Calculated properties

With DFT (PBEsol), we obtain for Sr2BiTaO6 [Amm2] (-1% biaxial strain in the (010) plane) an energy relative to the unstrained cell of 1.093 meV/atom and a mean in-plane stress, positive in tension of -0.876 GPa.

With r2SCAN meta-GGA, we obtain for B1 Cd1 Na1 O3 [C2/c] a mean electron mass of 0.44 electron masses.

With SevenNet-l3i5 (machine-learned potential), we obtain for Hf1 O8 Ti3 [P-42m] an energy of formation of -3.06 eV per atom.

With DFT (PBEsol), we obtain for Hf1 O8 Ti1 V2 [Pm] a volume of 16.6 Å³ per atom.

With MACE-MPA-0 (machine-learned potential), we obtain for Sr2HfZrO6 [P4/mmm] an energy of formation of -3.44 eV per atom.

Calculations on Ba1 Ca1 Mg4 P4 [P2/m] (+1% biaxial strain in the (100) plane) with PBE+D3 yield a hole mass (harmonic mean over directions) of 0.304 m_e.

With DFT (PBEsol), we obtain for Lu1 Ru3 Si2 [P6/mmm] a shear modulus (Hill average) of 87.74 GPa, a Young's modulus (Hill average) of 230.2 GPa, an elastic constant C11 of 288.1 GPa, an elastic constant C12 of 132.9 GPa, an elastic constant C13 of 169.4 GPa and an elastic constant C33 of 333.9 GPa.

With DFT-LDA, we obtain for a two-dimensional crystal of Bi1 S1 Sb1 Te2 (remark: doubtful) an electron affinity of 4.25 eV.

Experiment gives SiC (R3m) a volume of 10.35 Å³/atom (diffraction). Calculations on rock-salt silicon carbide [Fm-3m] with MACE-MPA-0 (machine-learned potential) yield a volume of 8.5 Å³ per atom.

With PET-MAD-S 1.6 (machine-learned potential), we obtain for C5 Ta1 Ti4 [R-3m] a volume of 10.4 Å³ per atom.

With DFT (PBEsol), we obtain for Hf2ZrNbO8 [P-4m2] (-1% biaxial strain in the (110) plane) an energy relative to the unstrained cell of 3.220 meV/atom and a mean in-plane stress, positive in tension of -4.519 GPa.

Calculations on Br3 Li6 N1 [I4/m] with PET-OMat-S (machine-learned potential) yield an energy of formation of -1.17 eV per atom.

Calculations on Al1 As1 Bi1 Ga1 [Pmm2] with rSCAN yield an energy of formation of -0.20 eV per atom.

With MACE-MPA-0+D3(BJ) (machine-learned potential), we obtain for Al2 O6 Te1 [P4_2/mnm] a volume of 9.8 Å³ per atom.

With DFT (PBE), we obtain for LaLuTa2S8 [Cm] a hole mass (harmonic mean over directions) of 2.168 m_e.

Calculations on In4 P1 Sb3 [P-43m] with DFT (PBE) yield a lowest optical phonon at the zone centre (negative if imaginary) of 40.27 cm⁻¹.